{"formula": "orthorhombic ordered Ge₀.₅Si₀.₅O₂", "sg": "Cmmm", "xc": "hybrid DFT (HSE06)", "calculated smallest direct gap [eV]": 5.092}
{"formula": "HfZrSn2Se8", "sg": "C2", "case": "-3% biaxial strain in the (010) plane, other dimensions held", "xc": "DFT (PBEsol)", "calculated smallest direct gap [eV]": 0.739}
{"formula": "GaI₃ (gallium iodide)", "case": "atomically thin sheet", "xc": "HSE06+D3(BJ)", "calculated smallest direct gap [eV]": 2.352}
{"formula": "MoS₃ (molybdenum sulfide)", "case": "atomically thin sheet, uniaxial Δa/a0 = +1.5%, with a the shortest lattice vector", "xc": "hybrid DFT (HSE06)", "remark": "doubtful: the cells may differ in a second way, such as a distortion that only some of them made, so their differences needn't come from the stated change", "calculated smallest direct gap [eV]": 2.116}
{"formula": "Tl3SbS3", "sg": "R3m", "xc": "DFT (PBE)", "calculated smallest direct gap [eV]": 1.612}
{"formula": "AlN (aluminum nitride)", "expt.": "band gap 6.0 eV (direct)", "xc": "revPBE", "calculated smallest direct gap [eV]": 4.204}
{"formula": "hexagonal GaP", "expt.": "GaP (wurtzite, P63mc): band gap 2.13 eV (nanostructure, 4 K)", "xc": "HSE06+D3(BJ)", "calculated smallest direct gap [eV]": 2.103}
{"formula": "monoclinic YSc₂InN₄ (yttrium scandium indium nitride)", "sg": "P2/m", "case": "+1.2% (001) biaxial strain", "xc": "DFT (PBEsol)", "calculated smallest direct gap [eV]": 0.691}
{"formula": "monoclinic YNbO₄ (yttrium niobium oxide)", "sg": "P2/c", "case": "initial symmetry P2/c", "expt.": "YNbO4 (monoclinic fergusonite, C2/c): band gap 4.55 eV (powder, UV-vis diffuse reflectance)", "xc": "DFT (PBE)", "calculated smallest direct gap [eV]": 3.711}
{"formula": "rhombohedral KAgBrI", "sg": "R3m", "case": "pressurized to 1.5 GPa", "xc": "RPBE", "calculated smallest direct gap [eV]": 2.507}
{"formula": "tetragonal BeO (beryllium oxide)", "sg": "P4₂/mnm", "expt.": "BeO (P63mc): band gap 10.59 eV (ground-state structure, not zinc-blende)", "xc": "DFT (PBE)", "calculated smallest direct gap [eV]": 7.173}
{"formula": "tetragonal ordered CuIn₀.₅Ga₀.₅Te₂", "sg": "I-4", "expt.": "CuIn0.5Ga0.5Te2 (alloy, I-42d): band gap 1.27 eV (film, optical absorption)", "xc": "DFT (r2SCAN)", "calculated smallest direct gap [eV]": 0.641}
{"formula": "ZnGeN2", "sg": "R-3m", "expt.": "ZnGeN2 (Pna21): band gap 3.4 eV (vapor-liquid-solid grown, photoluminescence)", "xc": "DFT (PBE)", "calculated smallest direct gap [eV]": 1.089}
{"formula": "rhombohedral ScIn₂GaO₆ (scandium indium gallium oxide)", "sg": "R3", "case": "+2.4% (0001) biaxial strain", "xc": "DFT (PBEsol)", "calculated smallest direct gap [eV]": 2.024}
{"formula": "orthorhombic HfZr₂GeO₈", "sg": "Pmm2", "xc": "HSEsol", "calculated smallest direct gap [eV]": 2.203}
{"formula": "trigonal InGa₂N₃ (indium gallium nitride)", "sg": "P3m1", "xc": "hybrid DFT (HSE06)", "calculated smallest direct gap [eV]": 1.420}